First-principles data

Compound	Symmetry	System	observed	Theory	Remark	Result
InZn2Sb2	P-3m1, trigonal	-	-	DFT-r2SCAN	-	electronic DOS in a window of about ±0.2 eV centered on the Fermi energy 0.315 states/eV per atom; direction-averaged Drude plasma frequency 4.622 eV; intraband plasma energy for polarisation parallel to the basal plane 4.880 eV; intraband plasma frequency ω_p (E ∥ c) 4.058 eV; ⟨ρλ⟩ (orientational average) 19.72 10⁻¹⁶ Ω m²; ρλ figure of merit for basal-plane transport 18.02 10⁻¹⁶ Ω m²
V2SSe2Te	P3m1, trigonal	-	-	rVV10	-	c13 19.22 GPa; c33 44.98 GPa; c44 12.07 GPa; max. atomic spin moment m_s 1.155 Bohr magnetons; polycrystalline Poisson's ratio ν (Hill average) 0.288
LiScNiPb	F-43m	-	-	rVV10	-	lowest zone-centre optic mode frequency (negative when imaginary) 142.9 cm⁻¹
Fe5Ge	Cmmm, orthorhombic	-	-	DFT-PBEsol	doubtful: it relaxed to a cell whose proportions differ from the given one's by over 8%; without LO-TO splitting	highest-frequency Γ mode without LO–TO splitting 314 cm⁻¹
NbW2Mo3	Amm2	-	-	DFT (LDA)	-	electronic DOS in a window of about ±0.2 eV centered on the Fermi energy 0.482 states/eV per atom
AlZrHf2	P4/mmm, tetragonal	-	-	DFT-r2SCAN	-	ρλ figure of merit for basal-plane transport 14.84 10⁻¹⁶ Ω m²; ρλ along the c-axis 12.85 10⁻¹⁶ Ω m²
In2Al2P3As	Pmm2	-	-	GFN1-xTB (tight binding)	-	cell volume per atom 23.9 Å3/atom
HgCd2Se3	Cc, monoclinic	+1.5% (001) biaxial strain, out-of-plane dimension fixed	-	DFT-PBEsol	without LO-TO splitting	highest-frequency Γ mode without LO–TO splitting 179 cm⁻¹
BaPd2	P6/mmm	-	-	DFT-HSE06	-	calculated band gap 0.00 eV
ScRbO2	I-42d, tetragonal	under 3 GPa	-	SevenNet-0 (machine-learned potential)	-	relative enthalpy ΔH vs. the P63/mmc polymorph 44.35 meV atom⁻¹
Pb2CdS3	Immm, orthorhombic	-	-	DFT-PBEsol	without LO-TO splitting	highest-frequency Γ mode without LO–TO splitting 235 cm⁻¹
alpha-cristobalite germanium dioxide	P4_12_12, tetragonal	-	GeO2 (P42/mnm): volume = 9.26 Å³/atom (diffraction)	PET-OMat-S (machine-learned potential)	-	cell volume per atom 15.7 Å3/atom
MgCaSrPSb	Cmc2_1, orthorhombic	-	-	OFR2	-	cell volume per atom 27.9 Å3/atom
CaSr7N4	R3m, rhombohedral	-	-	DFT-r2SCAN	-	theoretical density 3.381 g/cc; ⟨d_NN⟩ 2.540 angstrom; cell parameter a 7.607 angstrom; unit-cell parameter c 20.86 angstrom; average N-site bond length (6 nearest neighbors) 2.578 angstrom
Tl2O2ClI	Pmm2	-	-	DFT (LDA)	-	cell volume per atom 22.7 Å3/atom
GaHg2NaS4	I-42m, tetragonal	-	-	PET-OMat-S (machine-learned potential)	-	bulk modulus K 44 GPa
GaZn2LaMg	I-4m2, tetragonal	-	-	DFT-PBEsol	-	lowest zone-centre optic mode frequency (negative when imaginary) 92.17 cm⁻¹; phonon resistivity ρ_ph perpendicular to c at T = 300 K 28.01 micro-ohm cm; 300 K lattice-scattering resistivity along c 30.16 micro-ohm cm; electron-phonon mass enhancement parameter λ 0.425; electronic mean free path at T = 300 K 5.841 nm
LaZnAl	Imma	-	-	DFT-r2SCAN	-	formation energy -0.46 eV atom⁻¹
AlGaIn2As4	I-42m, tetragonal	-	-	DFT-PBEsol	without LO-TO splitting	highest-frequency Γ mode without LO–TO splitting 327 cm⁻¹
ZnCdSe2	Cm, monoclinic	-	-	r²SCAN+SOC	-	formation energy -0.79 eV atom⁻¹
wurtzite indium nitride	P6_3mc, hexagonal	-	volume = 15.39 Å³/atom (diffraction)	AM05	-	cell volume per atom 15.8 Å3/atom
HfMnN2	P3m1, trigonal	cell parameters taken from ZnHfN2	-	HISS	-	net spin moment 1.25 μB/atom
HfHgCuNaSSe3	P1, triclinic	-	-	TASK	-	m_h* (harmonic average over directions) 1.715 m0
Ag2LiGe	Fm-3m, cubic	-	volume = 15.82 Å³/atom (diffraction)	DFT-HSE06	-	cell volume per atom 16.3 Å3/atom
GaAlIn2S4	P1, triclinic	cell parameters taken from In2AlGaSe4	-	PBE0	-	calculated band gap 2.59 eV
B1 scandium monosulfide	-	[110] axis strained by +3.6%, remaining dimensions unchanged	-	PET-OMat-S (machine-learned potential)	-	lowest zone-centre optic mode frequency (negative when imaginary) 270.4 cm⁻¹
Ga2Al2SrBaO8	P-3, trigonal	biaxial ε_∥ = -0.5%, (0001) plane	-	DD-RSH-CAM	-	calculated direct band gap 7.542 eV
Al3Cu4Hf	P4/mmm, tetragonal	-	-	PET-OMat-S (machine-learned potential)	-	lowest zone-centre optic mode frequency (negative when imaginary) 63.00 cm⁻¹
NaAgAl2S2Te2	C2	-	-	DFT-r2SCAN	-	static relative permittivity 9.2
BeHg4Se5	I-4	-	-	PET-OMAD-S (machine-learned potential)	without LO-TO splitting	highest-frequency Γ mode without LO–TO splitting 445 cm⁻¹
Ru5Ge	P2/m, monoclinic	[010] axis strained by +2%, remaining dimensions unchanged	-	DFT-HSE06	-	lowest zone-centre optic mode frequency (negative when imaginary) -39.88 cm⁻¹
KSrSb	P4/nmm	-	-	rVV10	-	bulk modulus K 16 GPa